Formula; Space group; System; Theory; Remark; Result; experiment
Os3O8Br2; I4/mmm; -; r²SCAN+rVV10; -; cell volume per atom 16 Å^3/atom; -
Ni5Te4; I4/m; -; DFT (r2SCAN); the magnetic order is undecided; total magnetic moment per atom 0.0 μ_B/atom; -
Ti3ON3; I-43m; -; isotropic Eliashberg theory in r²SCAN; -; isotropic Eliashberg T_c 4.1 K; -
HgAsO3; P-31m; -; TASK; -; excess of the minimum direct energy gap over E_g (DFT, TASK functional) 0.19 eV; -
Zr2CN; R-3m; -; r²SCAN, from the optical spectrum; -; Drude plasma frequency 6.55 eV; -
ScMnCo2; Fm-3m; -; DFT (r2SCAN); -; bulk modulus B 143 GPa; -
Be2Ge3O8; C2/m; -; Boltzmann equation in r²SCAN; -; "fractional contribution of intermode tunnelling to κ_ph at T = 300 K from the phonon Boltzmann equation in r2SCAN 1.00 %; lattice thermal conductivity anisotropy κ_max/κ_min at 300 K (r2SCAN) 2.5; lowest directional κ_L at 300 K (r2SCAN) 21.38 W/m-K; mean relative phonon linewidth at 300 K (r2SCAN) 0.8 %; isotropic average of the lattice thermal conductivity tensor at 300 K (Boltzmann transport, r2SCAN meta-GGA) 36.62 W/m-K"; -
InGa2N3; Cc; -; DFT (r2SCAN); -; cell volume per atom 13 Å^3/atom; -
L-SbOF; -; -; r²SCAN+D4; -; formation energy per atom -1.9 eV per atom; -
CsKMg2H2F4; I4/mmm; -; r²SCAN+rVV10; -; "calculated density 3.61 g/cm^3; cohesive energy 3.82 eV per atom"; -
LaPdBi; F-43m; temperature: 300, bands: hse06, carriers: holes, doping: 19; r²SCAN's bands fitted to HSE06's (with spin-orbit coupling); -; bandgap of the input band structure (HSE06 with SOC) 0.23 eV; -
Cs2BaIr; Cmcm; -; optB86b-vdW; -; cell volume per atom 48 Å^3/atom; -
SrTa2Si4O14; Pc; -; at 0 K, r²SCAN; -; "largest linear electro-optic coefficient at constant strain 40.20 pm/V; clamped n³r along the optimal direction 241.9 pm/V; maximum clamped EO figure of merit n³r/ε_r (ε_r in the field direction) 10.38 pm/V"; -
Sm3IrO7; P2_12_12_1; -; DFT (r2SCAN); -; bulk modulus B 130 GPa; -
(114)-oriented SrPbTi2O6 surface; I4mm; -; r²SCAN+rVV10; may be polar; γ_surf 1.6 J/m²; -
MgGa2SiAs4; I-42m; -; r²SCANh; -; cell volume per atom 23 Å^3/atom; -
Mg2TaN3; Cmc21; -; DFT (r2SCAN); -; static dielectric constant κ 9; -
Na2CS3; C2/c; -; hybrid DFT (HSE06); -; calculated band gap 2.6 eV; -
ScS; P6_3/mmc; -; DFT (r2SCAN); -; cell volume per atom 18 Å^3/atom; ScS (Fm-3m): volume 17.23 Å³/atom (diffraction)
CsHf2Zr4Si3Te6; C2/m; -; DFT (r2SCAN); -; "calculated density 5.54 g/cm^3; formation energy ΔE_cp relative to the most competing phases 66 meV/atom; cohesive energy 4.99 eV per atom; DOS(E_F) 0.24 per eV per atom"; -
In4Bi3; P21/m; (100) surface; r²SCAN+rVV10; -; vacuum work function 4.4 eV; -
AuGa5Te8; P-42m; temperature: 300; Boltzmann equation in PET-MAD, on a structure that the potential relaxed and DFT didn't; -; "off-diagonal fraction κ_OD/κ_L at 300 K (phonon Boltzmann transport, MLFF) 20.66 %; four-phonon scattering fraction for heat-carrying phonons at 300 K (BTE, MLIP) 13.9 %; Λ_50 at 300 K (phonon BTE, MLIP) 6.6 nm; lattice contribution to the a-axis thermal conductivity at 300 K (MLFF + BTE) 0.78 W/m-K; BTE-calculated LTC along the b axis at 300 K using a machine-learning force field (MLFF) 0.78 W/m-K; lattice thermal conductivity κ_L in the c direction at 300 K from the phonon BTE with a machine learning interatomic potential 0.20 W/m-K"; -
SnWO4; C2/c; -; hybrid DFT (HSE06); -; calculated band gap 3.4 eV; SnWO4 (β, P213): band gap 2.7 eV (approximate)
Ba12Hf6Zr5TiO36; C2/m; -; DFT (r2SCAN); -; formation energy ΔE_cp relative to the most competing phases 3 meV/atom; -